Calculations on spinel cobalt orthogermanate with DFT (r2SCAN) yield a volume of 10.1 Å³/atom.
Calculations on PtPd3Si4 in Pm (+3.6% (010) biaxial strain, out-of-plane dimension fixed) with DFT-PBE yield a N(E) within ~0.2 eV of EF of 0.299 states/eV per atom, an energy relative to the unstrained structure of 37.67 meV/atom and a direction-averaged in-plane stress σip (positive for tension) of 10.01 GPa.
Calculations on a freestanding sheet of Hf2SnTiS8 with DFT-PBE yield a computed VBM–CBM gap of 0.49 eV.
With r2SCAN+rVV10, we obtain for antimony(III) telluride (Sb2Te3) in R-3m (under an applied pressure of 3 GPa) a computed VBM–CBM gap of 0.00 eV. Measurements on Sb2Te3 (R-3m) at ambient pressure find a band gap of 0.3 eV (300 K).
Calculations on Zr2InS3 in P-3m1 (at 1.5 GPa) with DFT-PBE yield a N(E) within ~0.2 eV of EF of 0.465 states/eV per atom.
Calculations on WTaCo6 in P-6m2 with WC yield a net spin moment of 0.00 Bohr magnetons per atom.
Calculations on Sc2InGaO6 in P-3m1 with SevenNet-0 (machine-learned potential) yield a volume of 12.6 Å³/atom.
Calculations on PbMg4SeTe4 in R3m with DFT (r2SCAN) yield a computed VBM–CBM gap of 1.64 eV.
Calculations on ThSi in P63/mmc with PET-OMat-S (machine-learned potential) yield a lowest zone-center optical phonon frequency (negative if imaginary) of 61.58 1/cm.
With DFT (r2SCAN), we obtain for ordered W0.6Mo0.4 in C2/m ((001) in-plane biaxial strain of -0.8%) an a of 9.930 Å, a b of 3.139 Å, a length of lattice vector c of 7.066 Å, a crystal density of 15.72 g cm⁻³, a ⟨dNN⟩ of 2.722 Å and a shortest center-to-vertex distance in the W coordination polyhedron of 2.720 Å.
Calculations on La2MoO6 in P-31m with WC yield a computed VBM–CBM gap of 1.74 eV. In experiments on La2MoO6 (I-42m), the band gap is 3.65 eV (powder, absorption edge from reflection spectrum).
Calculations on B2NAs in P-4m2 ((110) in-plane biaxial strain of -1%) with DFT-PBEsol (remark: doubtful: differences from other cells or methods may come from unequal k-meshes, smearings or other settings) yield a lowest zone-center optical phonon frequency (negative if imaginary) of 293.2 1/cm.